First-principles data

According to PBEsol, In₂Ga₂AlAs₅ in C2 has an enthalpy of formation of -0.27 eV/atom.
At the PBEsol level, CsCl-type LiAg shows an average nearest-neighbor distance of 2.688 Å, a unit cell dimension a of 3.104 Å and an average distance from the Li site to its 8 nearest neighbors of 2.688 Å. In experiments on it, a = 3.168 Å (X-ray diffraction).
At the r2SCAN level, Ba2YInSe5 in Cmc21 (+1.5% biaxial strain in the (001) plane) shows a cell volume per atom of 30.9 Å³/atom. In experiments on unstrained Ba2YInSe5 (Cmc21), the volume is 29.37 Å³/atom (153 K, diffraction).
According to HSE06@PBE, tetragonal bismuthyl chloride in P4/nmm (at p = 6 GPa) has a calculated smallest direct gap of 4.088 eV. Experiment gives BiOCl (P4/nmm) at ambient pressure a smallest direct gap of 3.5 eV (298 K, optical absorption).
According to EAM (force field), Au₃Fe in C2/m has a VRH shear modulus G of 42.71 GPa, a VRH-averaged elastic modulus E of 118.5 GPa, a Poisson's ratio (Voigt–Reuss–Hill average) of 0.388, a longitudinal wave speed c_L in a polycrystal of 3.664 km s⁻¹, a shear sound speed (polycrystalline) of 1.570 km s⁻¹ and an elastic Debye temperature θ_D of 211.9 K.
According to PBE+D3(BJ), Ca₂ZnN₂ in I4/mmm has an enthalpy of formation of -0.78 eV/atom. Measurements on it find a formation enthalpy of -379 kJ/mol, or -0.785 eV/atom (298 K, calorimetry).
According to HSE06@PBE, cubic lanthanum gallium oxide has a calculated band gap E_g of 5.05 eV. Experimentally, LaGaO3 (Pnma) has a band gap of 4.4 eV.
According to HSEsol, a two-dimensional crystal of CuGaSSe (remark: doubtful: this k-mesh is coarse for a metal) has a workfunction of 5.42 eV.